First-principles data

formula & space group & system & method & result & experiment \\
\hline
Li5TiP3 & P-1 & - & PBE & theoretical max. energy gap near E_F 0.679 eV; theoretical ε(lowest unoccupied) − ε(highest occupied) 0.679 eV & - \\
Zr3GeO8 & I-42m & Sc substitutional on Zr (Sc_Zr) (8-fold site), 1 in 6 & PBEsol & theoretical max. energy gap near E_F 4.111 eV; theoretical ε(lowest unoccupied) − ε(highest occupied) 0.000 eV & - \\
Sn2S3Se & P3m1 & - & PBE+D3(BJ) & theoretical max. energy gap near E_F 0.614 eV; theoretical ε(lowest unoccupied) − ε(highest occupied) 0.614 eV & - \\
bixbyite In2O3 & Ia-3 & neutral O interstitial, 40-atom cell & HSE06@PBE & theoretical max. energy gap near E_F 2.120 eV; theoretical ε(lowest unoccupied) − ε(highest occupied) 2.120 eV & undoped In2O3 (cubic bixbyite, Ia-3): band gap 2.9 eV (indirect) \\
rhombohedral germanium(II) selenide & - & - & HSE06 & theoretical max. energy gap near E_F 0.347 eV; theoretical ε(lowest unoccupied) − ε(highest occupied) 0.347 eV & GeSe (Pnma): band gap 1.2 eV (optical) \\
ordered Sc0.6In0.4N & Immm & neutral antisite Sc on the In sublattice (Sc_In), 30-atom cell & B3LYP+D3(BJ) & theoretical max. energy gap near E_F 2.686 eV; theoretical ε(lowest unoccupied) − ε(highest occupied) 2.686 eV & - \\
SrSnNCl & R3m & Tl substitutional on Sr (Tl_Sr), 25% Tl & PBE+D3(BJ) & theoretical max. energy gap near E_F 0.255 eV; theoretical ε(lowest unoccupied) − ε(highest occupied) 0.000 eV & - \\
ordered WS1.5Se0.5 & P3m1 & neutral antisite Se on the W sublattice (Se_W) (next to 6 S), 24-atom cell & LDA & theoretical max. energy gap near E_F 0.402 eV & - \\
GaAl2N3 & P-3m1 & neutral N vacancy (next to 3 Al and 3 Ga), 24-atom cell & HSE06 & theoretical max. energy gap near E_F 1.603 eV; theoretical ε(lowest unoccupied) − ε(highest occupied) 0.000 eV & GaAl2N3 (alloy, P63mc): band gap 4.87 eV (film, optical transmittance and reflectance) \\
Cd2SnGeO6 & R3 & - & PBE & theoretical max. energy gap near E_F 1.084 eV; theoretical ε(lowest unoccupied) − ε(highest occupied) 1.084 eV & - \\
B20 ruthenium monosilicide & - & - & PBE0 & theoretical max. energy gap near E_F 1.614 eV; theoretical ε(lowest unoccupied) − ε(highest occupied) 1.614 eV & band gap 0.26 eV (electrical transport) \\
KLaTi2O6 & P4/mmm & - & PBE0 & theoretical max. energy gap near E_F 4.035 eV; theoretical ε(lowest unoccupied) − ε(highest occupied) 4.035 eV & - \\
HfZrO4 & P-4m2 & neutral Cu interstitial, 24-atom cell & r2SCAN & theoretical max. energy gap near E_F 3.032 eV; theoretical ε(lowest unoccupied) − ε(highest occupied) 0.000 eV & - \\
SrMg2Sb2 & P-3m1 & neutral vacancy on the Sr sublattice (V_Sr), 30-atom cell & PBE & theoretical max. energy gap near E_F 1.014 eV; theoretical ε(lowest unoccupied) − ε(highest occupied) 0.000 eV & - \\
HgZnGa4S8 & P1 & neutral vacancy on the S sublattice (V_S) (site 2 of 4), 28-atom cell & SCAN & theoretical max. energy gap near E_F 1.800 eV; theoretical ε(lowest unoccupied) − ε(highest occupied) 1.800 eV & - \\
Y3InN4 & R-3m & Zr substitutional on Y (Zr_Y) (site 1 of 2), 1 in 12 & r2SCAN & theoretical max. energy gap near E_F 1.187 eV; theoretical ε(lowest unoccupied) − ε(highest occupied) 0.000 eV & - \\